{"formula": "ScGe2SbS5", "sg": "P3m1", "xc": "LDA", "cell volume per atom [A^3/atom]": 20.0}
{"formula": "YSb2", "sg": "P6/mmm", "xc": "PET-OMat-S (machine-learned potential)", "cell volume per atom [A^3/atom]": 27.2}
{"formula": "Pb5SnS3Se3", "sg": "Cm", "xc": "PET-MAD-S 1.6 (machine-learned potential)", "cell volume per atom [A^3/atom]": 27.8}
{"formula": "Sr3Ru2SnO9", "sg": "Cmmm", "case": "+1.5% (001) biaxial strain", "xc": "PBE", "cell volume per atom [A^3/atom]": 13.3}
{"formula": "Ru2PtAg", "sg": "P3m1", "case": "-1.5% (0001) biaxial strain", "xc": "PBEsol", "cell volume per atom [A^3/atom]": 14.2}
{"formula": "WMoSe4", "sg": "P-6m2", "case": "-1.2% biaxial strain in the (0001) plane", "xc": "rev-vdW-DF2", "cell volume per atom [A^3/atom]": 20.6}
{"formula": "magnesium orthogermanate (Mg2GeO4)", "sg": "P-3m1", "case": "+0.5% (0001) biaxial strain", "xc": "PBE", "cell volume per atom [A^3/atom]": 11.5, "observed": "unstrained Mg2GeO4 (Fd-3m): volume = 10.01 Å³/atom (diffraction)"}
{"formula": "CsCl-type CaCd", "xc": "PBE", "cell volume per atom [A^3/atom]": 28.4}
{"formula": "ordered Hf0.25Zr0.5Ti0.25O2", "sg": "Amm2", "case": "16 GPa", "xc": "PBE", "cell volume per atom [A^3/atom]": 10.3}
{"formula": "Ba3ZrSn2O9", "sg": "P-3m1", "xc": "SevenNet-0+D3(BJ) (machine-learned potential)", "cell volume per atom [A^3/atom]": 14.7}
{"formula": "Hf3SSe5", "sg": "R3", "xc": "optB88-vdW", "cell volume per atom [A^3/atom]": 25.2}
{"formula": "HfZr4C2N3", "sg": "R-3m", "case": "+2.4% uniaxial strain along [0001]", "xc": "PBE", "cell volume per atom [A^3/atom]": 12.6}
{"formula": "Ti2Fe4SnC", "sg": "P4/mmm", "xc": "PBEsol", "cell volume per atom [A^3/atom]": 11.4}
{"formula": "HfWO4", "sg": "Cmmm", "case": "-3% [001] uniaxial strain", "xc": "r2SCAN", "cell volume per atom [A^3/atom]": 11.8}
{"formula": "MgGeCS", "sg": "Pmm2", "xc": "rev-vdW-DF2", "cell volume per atom [A^3/atom]": 16.9}
{"formula": "Sn2GeTe3", "sg": "P-3m1", "case": "-2% (11-20) biaxial strain", "xc": "PBEsol", "cell volume per atom [A^3/atom]": 28.6}
{"formula": "Ti6GaSb", "sg": "P-6m2", "case": "at 2.5 GPa", "xc": "r2SCAN", "cell volume per atom [A^3/atom]": 16.7}
{"formula": "Ti2Sn2S7Se", "sg": "P3m1", "case": "-1.6% uniaxial strain along [1-100]", "xc": "PET-OMat-S+D3(BJ) (machine-learned potential)", "cell volume per atom [A^3/atom]": 21.0}
{"formula": "CoCuAl", "sg": "Pm", "case": "at 7.5 GPa", "xc": "PBE", "cell volume per atom [A^3/atom]": 11.8}
{"formula": "ScNbTe2", "sg": "P-3m1", "xc": "PBE", "cell volume per atom [A^3/atom]": 22.9}
{"formula": "FeCo5Pt6", "sg": "Cmmm", "case": "+3% (001) biaxial strain", "xc": "PBE", "cell volume per atom [A^3/atom]": 14.2}
{"formula": "GaVC2", "sg": "P3m1", "case": "+1.2% (0001) biaxial strain", "xc": "PET-MAD-S 1.6 (machine-learned potential)", "cell volume per atom [A^3/atom]": 12.1}
{"formula": "Sr2LaNbO6", "sg": "Amm2", "xc": "LDA", "cell volume per atom [A^3/atom]": 16.7}
{"formula": "Cu2TlSe2", "sg": "I4/mmm", "xc": "PBEsol", "cell volume per atom [A^3/atom]": 20.2}
{"formula": "Ba2SrTeO6", "sg": "R-3", "xc": "PBEsol", "cell volume per atom [A^3/atom]": 15.7}
{"formula": "W2MoO9", "sg": "Cmmm", "xc": "vdW-DF-cx", "cell volume per atom [A^3/atom]": 15.2}
{"formula": "Cu2Ta2P3Cl3", "sg": "Amm2", "xc": "PET-OMat-S (machine-learned potential)", "cell volume per atom [A^3/atom]": 18.2}
{"formula": "WTeO6", "sg": "P4/mmm", "xc": "PBE", "cell volume per atom [A^3/atom]": 14.0}
{"formula": "HfV3O8", "sg": "P-4m2", "xc": "CHGNet 0.3.0 (machine-learned potential)", "cell volume per atom [A^3/atom]": 12.2}
{"formula": "Ba3TaSn2O9", "sg": "P4/mmm", "xc": "PBE", "cell volume per atom [A^3/atom]": 15.0}
{"formula": "alpha-gallia", "case": "-2% [0001] uniaxial strain", "xc": "GFN1-xTB (tight binding)", "cell volume per atom [A^3/atom]": 10.3, "observed": "unstrained Ga2O3 (C2/m): volume = 10.44 Å³/atom (273 K, diffraction)"}
{"formula": "ordered Ge0.5Si0.5O2", "sg": "Cmmm", "case": "-0.8% [100] uniaxial strain", "xc": "rigid-ion Morse (force field)", "cell volume per atom [A^3/atom]": 8.8}